Crystal	Symmetry	System	Functional	Result	measured
hexagonal TaNiAl	P-6m2	-	DFT (PBEsol)	atomic volume 14.2 A^3/atom	-
orthorhombic MgVO3	Cmcm	biaxially strained by +1.6% in the (100) plane	PET-OMat-S (machine-learned potential)	ΔE vs. the undeformed cell 5.589 meV/atom; half-trace of the in-plane stress tensor (compression negative) 3.773 GPa	-
cubic HfAuIn	F-43m	-	DFT-LDA	theoretical lowest direct band-gap energy E_dir 0.742 eV	-
cubic Cr3Si	Fm-3m	uniaxial strain ε = +1.6% along [001]	DFT (PBEsol)	atomic volume 11.3 A^3/atom	unstrained Cr3Si (Pm-3n): volume 11.81 Å³/atom (diffraction)